Computed values

crystal & symmetry & system & theory & remark & result & experimental value \\
\hline
WNbGeSi3 & Amm2 & - & DFT-r2SCAN & - & electronic density of states near the Fermi level (within about 0.2 eV) 0.247 states/eV per atom & - \\
Hf3S3Te2Se & P31m & - & PBE+D3(BJ) & - & lattice constant a 6.431 Å; lattice parameter c 6.181 Å; mass per unit volume 7.244 g/cm^3; mean NN distance 2.622 Å; shortest S–X distance (X in the first shell) 2.529 Å; d_max from S to its first coordination shell 2.540 Å & - \\
AlCr2Ti2N3 & P6_3mc & biaxial ε∥ = -4.5%, (0001) plane & MACE-MPA-0 (machine-learned potential) & - & mean atomic volume 10 Å³/atom & - \\
antiperovskite PbCa3O & Pm-3m & - & SevenNet-0+D3(BJ) (machine-learned potential) & - & mean atomic volume 22 Å³/atom & volume = 22.77 Å³/atom (diffraction) \\
Ge2ZrTiO8 & P2 & +1.5% biaxial strain in the (001) plane & DFT-PBE & - & theoretical lowest direct band-gap energy E_dir 2.738 eV & - \\
MoW2O9 & Cmmm & -2.4% uniaxial strain parallel to [010] & DFT-PBEsol & - & mean atomic volume 15 Å³/atom & - \\
MgSnCS & R3m & - & PET-MAD-S 1.6 (machine-learned potential) & without LO-TO splitting & ω_max(Γ) 672 cm⁻¹ & - \\
AlNiCo2 & I4/mmm & +1.5% shear deformation between [100] and [001] & DFT-PBEsol & - & electronic density of states near the Fermi level (within about 0.2 eV) 1.162 states/eV per atom; average electron speed at the Fermi level 2.282 10⁵ m/s; spin polarisation in the vicinity of the Fermi level -63.84 %; largest single-site spin moment (m_max) 1.175 Bohr magnetons; E_strain 1.061 meV per atom; tangential stress 2.060 GPa & - \\
Sn2Ni9Sb & I4/mmm & -3% uniaxial strain parallel to [100] & SevenNet-l3i5 (machine-learned potential) & - & E_strain 3.640 meV per atom; uniaxial stress (+ tensile, − compressive) -2.885 GPa & - \\
C15 Ni2Zr & - & at 3 GPa & DFT (LDA) & - & electronic density of states near the Fermi level (within about 0.2 eV) 1.036 states/eV per atom & - \\
AlGaCu & R-3m & - & PET-OMat-S (machine-learned potential) & - & lowest zone-center optical phonon frequency (negative if imaginary) 60.88 cm⁻¹ & - \\
NiCoGeSi & P2_1 & +2.4% uniaxial strain parallel to [100] & DFT-PBE & - & lattice constant a 4.671 Å; b 4.552 Å; lattice parameter c 4.542 Å; mass per unit volume 7.511 g/cm^3; mean NN distance 2.355 Å; shortest Co–X distance (X in the first shell) 2.315 Å & - \\
Ga & Cmce & biaxial ε∥ = +1.2%, (100) plane & rSCAN & - & electronic density of states near the Fermi level (within about 0.2 eV) 0.196 states/eV per atom & - \\
ordered Cd0.2Hg0.8S & I-4m2 & - & rev-vdW-DF2 & - & mean atomic volume 27 Å³/atom & - \\
ordered BaSc2Zr0.5Ti0.5O6 & Pm & - & DFT-PBEsol & doubtful & me* 5.39 m₀ & - \\
PdBrCl & Cc & - & HSE06@PBE & - & theoretical energy gap 2.0 eV & - \\
ordered Sn2.5Ge0.5C2 & R3m & - & DFT-PBEsol & - & mean atomic volume 18 Å³/atom & - \\
ordered TiGa0.5Al0.5 & Cmmm & - & DFT-PBEsol & - & electronic density of states near the Fermi level (within about 0.2 eV) 0.831 states/eV per atom; average electron speed at the Fermi level 3.278 10⁵ m/s; G_VRH 72.08 GPa; Hill Young's modulus EH 181.7 GPa; Poisson's ratio (Hill) 0.260; speed of sound (longitudinal, polycrystalline) 6.568 km s⁻¹ & - \\
SnCdSi2O7 & C2 & biaxial ε∥ = -0.75%, (001) plane & DFT-PBEsol & - & orientationally averaged effective hole mass (harmonic average) 1.984 m₀ & - \\
AlCo2Mo & Fm-3m & +3% uniaxial strain parallel to [001] & DFT-r2SCAN & - & electronic density of states near the Fermi level (within about 0.2 eV) 0.539 states/eV per atom; average electron speed at the Fermi level 3.219 10⁵ m/s; spin polarisation in the vicinity of the Fermi level 91.77 %; largest single-site spin moment (m_max) 1.318 Bohr magnetons & - \\
ordered LiTa0.5Nb0.5S3 & R3 & - & DFT-PBEsol & - & theoretical energy gap 0.7 eV & - \\
BeBrCl & Pbam & -2% uniaxial strain parallel to [001] & PBE+D3(BJ) & - & static dielectric constant 4 & - \\
LaH3 & Fm-3m & -0.5% uniaxial strain parallel to [110] & DFT-PBE & without LO-TO splitting & ω_max(Γ) 940 cm⁻¹ & - \\
HfZrCN & P4/mmm & - & SevenNet-l3i5 (machine-learned potential) & - & mean atomic volume 12 Å³/atom & - \\